Simulation summary

[HSE06] RbNaMgO₂ in C2/c, pressurized to 10 GPa: calculated smallest direct gap = 5.071 eV
[HISS+SOC] ZrTaSeTe₃ in P3m1: density of states within about 0.2 eV of the Fermi level = 0.398 states/eV per atom
[PBEsol] CaAg₄P₂ in Cmmm, pressurized to 10 GPa (remark: without LO-TO splitting): top optical phonon = 485 cm-1
[SCAN0] ZrCoAs in F4̄3m, -2.4% (001) biaxial strain: calculated smallest direct gap = 3.762 eV, energy relative to the unstrained cell = 22.95 meV/atom, mean in-plane stress, positive in tension = -9.771 GPa
[PBEsol] CaAl2O4 in P21/m, +1.2% uniaxial strain along [100]: energy relative to the unstrained cell = 1.749 meV/atom, uniaxial stress, positive in tension = 4.492 GPa
[PBEsol+DMFT] SrCuO₆I in P312, -0.75% [11̄00] uniaxial strain: calculated band gap = 2.29 eV
[SCAN] Si7C in P-4m2 (remark: doubtful: the average over energy may be far from the value at the Fermi level itself, and can even change the other way): density of states within about 0.2 eV of the Fermi level = 0.025 states/eV per atom
[LDA] MoBr₆ in P3̄1m (remark: without LO-TO splitting): top optical phonon = 233 cm-1
[HSE06] Ca2Li3Ga in Cm, on the lattice of Ca2Au3Ga: calculated band gap = 0.00 eV
[GFN1-xTB (tight binding)] Ge₅Sn in P3m1: volume = 25.6 Å³/atom
[LDA] HgInPTe in R3m, +3% (101̄0) biaxial strain: energy relative to the unstrained cell = 14.81 meV/atom, mean in-plane stress, positive in tension = 2.683 GPa
[PBEsol] PtPd in Pmmn: volume = 14.7 Å³/atom
[r²SCAN] 18R-zinc(II) sulfide: volume = 19.6 Å³/atom; vs experiment: ZnS (16-layer polytype, P63mc): volume = 19.78 Å³/atom (diffraction)
[PBEsol] MgGa₂HfO₆ in R3: bulk modulus = 180 GPa
[LDA] HfMoS₄ in Pm: density of states within about 0.2 eV of the Fermi level = 0.543 states/eV per atom
[HSE06] Sn₇C in Pmm2, -0.75% [001] uniaxial strain: calculated band gap = 0.00 eV